Calculated properties

* TiPI (P3m1), at the lattice parameters of ZrPI: PBE+D3(BJ) (remark: without LO-TO splitting) maximum zone-center phonon frequency (no LO-TO splitting) 316 cm⁻¹
* SnTe, atomically thin sheet: PBE (remark: without LO-TO splitting) maximum zone-center phonon frequency (no LO-TO splitting) 160 cm⁻¹
* Ga3PAs2 (I-4m2), at the lattice parameters of Al3PAs2: PBE (remark: without LO-TO splitting) maximum zone-center phonon frequency (no LO-TO splitting) 338 cm⁻¹
* In2GaN3 (Imm2): r2SCAN (remark: without LO-TO splitting) maximum zone-center phonon frequency (no LO-TO splitting) 630 cm⁻¹
* omega-Nb (P6/mmm): PBEsol (remark: without LO-TO splitting) maximum zone-center phonon frequency (no LO-TO splitting) 202 cm⁻¹
* RbYS2 (R-3m), +2% (11-20) biaxial strain: PBE (remark: without LO-TO splitting) maximum zone-center phonon frequency (no LO-TO splitting) 256 cm⁻¹
* CdHgZnTe3 (P3m1): Stillinger-Weber (force field) (remark: without LO-TO splitting) maximum zone-center phonon frequency (no LO-TO splitting) 263 cm⁻¹
* Sb2Te3 (R-3m), at p = 1 GPa: PET-MAD-S 1.6+D3(BJ) (machine-learned potential) (remark: without LO-TO splitting) maximum zone-center phonon frequency (no LO-TO splitting) 182 cm⁻¹; vs experiment: Sb2Te3 (rhombohedral, R-3m) at ambient pressure: highest zone-centre phonon = 165 cm⁻¹ (Raman spectroscopy)